First-principles data

[r2SCAN+U] Ni2ZrO4 (#227): average volume per atom = 11 Å³/atom
[r2SCAN] Na3Au2Sn (#42): average volume per atom = 23 Å³/atom
[r2SCAN] CaAg4Ga2 (P42/mnm): average volume per atom = 19 Å³/atom
[rev-vdW-DF2] TlPbSe2 (#166): average volume per atom = 29 Å³/atom
[r2SCAN] GaAl(PO4)2 (C2): average volume per atom = 14 Å³/atom
[r2SCAN+U] Fe3(SO4)4·2H2O (P21/c): average volume per atom = 11 Å³/atom; vs observed: volume 10.63 Å³/atom (diffraction)
[r2SCAN] Y4Zr3O12 (#1), non-spin-polarized: average volume per atom = 13 Å³/atom
[r2SCAN] BaFe2H6 (P6/mmm): average volume per atom = 10 Å³/atom
[r2SCAN] DyPdSb (P63mc): average volume per atom = 22 Å³/atom
[r2SCAN+U] NaLi2Cu(CO3)(PO4) (#11): average volume per atom = 10 Å³/atom
[r2SCAN] Ti2Sn3O10 (#35): average volume per atom = 11 Å³/atom
[r2SCAN] Hf2Al4C5 (#166): average volume per atom = 12 Å³/atom
[PBEsol] Zr3Cu4Ge4 (#71): average volume per atom = 15 Å³/atom
[r2SCAN+rVV10] AgGaTe2 (I-42d): average volume per atom = 30 Å³/atom; vs observed: volume 29.51 Å³/atom (diffraction)
[r2SCAN+U+rVV10] cobalt dioxide (#12): average volume per atom = 10 Å³/atom; vs observed: CoO2 (Cm): volume 10.12 Å³/atom (diffraction)
[r2SCAN+U] manganese(II) tetrafluoroborate (#62): average volume per atom = 11 Å³/atom; vs observed: volume 11.58 Å³/atom (diffraction)